r2SCAN predicts that tetragonal Nb4MoGe3 [No. 140] has an average volume per atom of 16 Å3/atom. r2SCAN predicts that Zr3Co3Zn2Hg [Amm2] (Pm order with 50% unlike pairs) has an average volume per atom of 16 Å3/atom. optPBE-vdW predicts that NbS2 [P63/mmc] (started as P63/mmc) has an average volume per atom of 20 Å3/atom. r2SCAN predicts that orthorhombic Y2TaCo2 [No. 71] ((001) in-plane biaxial strain of -1.5%) has an average volume per atom of 19 Å3/atom. r2SCAN predicts that AgAuSn [F-43m] has an average volume per atom of 22 Å3/atom. PBEsol predicts that trigonal lanthanum lutetium oxide [No. 156] ((11-20) in-plane biaxial strain of -1.6%) has an average volume per atom of 14 Å3/atom. PBEsol gives LaAlTiO5 [C2/c] (+3% biaxial strain in the (001) plane) an average volume per atom of 13 Å3/atom. PBEsol predicts that orthorhombic Pb3Zn2Se2Te3 [No. 71] has an average volume per atom of 27 Å3/atom. LDA gives hexagonal FeGa2Al6 [No. 189] (spiral magnetic structure, 120° turn angle) an average volume per atom of 15 Å3/atom. MACE-MPA-0 (machine-learned potential) gives monoclinic CoNi2Se4 [No. 12] an average volume per atom of 17 Å3/atom. PBEsol predicts that Zr2MnIr2RhAl2 [P-4m2] has an average volume per atom of 15 Å3/atom. PET-MAD-S 1.6 (machine-learned potential) predicts that tetragonal CaPbTe2 [No. 123] has an average volume per atom of 34 Å3/atom. Experiment gives unstrained Ba2ZrO4 (I4/mmm) a volume of 17.16 Å³/atom (diffraction). PET-MAD-S 1.6 (machine-learned potential) gives Ruddlesden-Popper Ba2ZrO4 [No. 139] (uniaxially strained by +3% along [001]) an average volume per atom of 17 Å3/atom. r2SCAN gives trigonal TiRu3CN3 [No. 156] an average volume per atom of 10 Å3/atom. PET-MAD-S 1.6 (machine-learned potential) gives orthorhombic TaAsS [No. 71] an average volume per atom of 18 Å3/atom. r2SCAN gives tetragonal TiV3Cr8 [No. 115] an average volume per atom of 12 Å3/atom.